{"formula": "Sn2SeS3", "sg": "No. 166", "xc": "r²SCAN+rVV10", "volume per atom [Å^3/atom]": 24.2}
{"formula": "HgSrBa", "sg": "No. 107", "xc": "isotropic Eliashberg theory in PBEsol", "Tc (isotropic Migdal–Eliashberg) [K]": 0.0}
{"formula": "Al2MgGeAs4", "sg": "No. 82", "xc": "r²SCAN+rVV10", "volume per atom [Å^3/atom]": 23.5}
{"formula": "SnNa2P2", "sg": "No. 36", "xc": "G0W0 with spin-orbit coupling", "computed band gap Eg [eV]": 1.10}
{"formula": "rock-salt SrS", "sg": "Fm-3m", "xc": "PBEsol, at 300 K with vibrations", "PBEsol volume at 300 K including vibrational effects [Å^3/atom]": 26.96, "measured": "volume 27.27 Å³/atom (diffraction)"}
{"formula": "AgCs2SbI6", "sg": "No. 148", "xc": "r²SCAN+rVV10, averaged at 300 K", "mean hole effective mass mh* [m0]": 0.34}
{"formula": "Sn2In2PtRu", "sg": "No. 166", "xc": "PBEsol with the coupling to phonons", "γ [mJ/(mol K²)]": 14.40}
{"formula": "MoZrC2", "sg": "No. 194", "case": "non-spin-polarized", "xc": "DFT (r2SCAN)", "calculated density [g/cm3]": 7.68, "cohesive energy per atom [eV per atom]": 7.23, "DOS at the Fermi level [per eV per atom]": 0.03}